B2 AuZn [Pm-3m]; PET-MAD-S 1.6 (machine-learned potential); G_VRH: 19.78 GPa; Young's modulus E in the Hill approximation: 55.68 GPa; elastic constant C11: 105.9 GPa; elastic constant C12: 97.73 GPa; elastic constant C44: 48.07 GPa; VRH Poisson's ratio: 0.408 [experiment: C11 = 147.4 GPa (single crystal, experiment), C12 = 126.3 GPa (single crystal, ultrasonic pulse echo), C44 = 66.6 GPa (single crystal, 0 K, resonant ultrasound spectroscopy)]
YScBN3 [Imm2]; PET-OMat-S (machine-learned potential) (remark: without LO-TO splitting); highest optical phonon frequency at Γ: 680 1/cm
ordered Hf0.5Zr0.5Si [P21/m]; PET-OMAD-S (machine-learned potential); relative energy E_rel (reference: Pmn21 ordering): 1.902 meV per atom
AlSb [Cmcm], +3% uniaxial strain along [010]; PET-OMat-S (machine-learned potential) (remark: without LO-TO splitting); highest optical phonon frequency at Γ: 240 1/cm [experiment: unstrained AlSb (F-43m): highest zone-centre phonon = 319 cm⁻¹ (infrared reststrahlen reflectivity)]
Sr2Pt2Cd [Immm], [100]–[010] shear strain: +4.5%; r²SCAN; mean nearest-neighbor separation: 2.903 Å; minimum first-shell coordination distance d_min of Pt: 2.711 Å; longest center-to-vertex distance in the Pt coordination polyhedron: 2.845 Å
VFePd3Ni3 [P-4m2]; GGA-PBEsol; volume per atom: 12.4 Å3/atom
MoP [Fm-3m]; WC; density of electronic states g(E) within roughly 0.2 eV on either side of the Fermi level: 1.219 states/eV per atom; ⟨v_F⟩: 3.828 10⁵ m/s; energy relative to the WC-type phase: 672.6 meV per atom
CdHgSSe [P3m1]; vdW-DF (remark: without LO-TO splitting); highest optical phonon frequency at Γ: 279 1/cm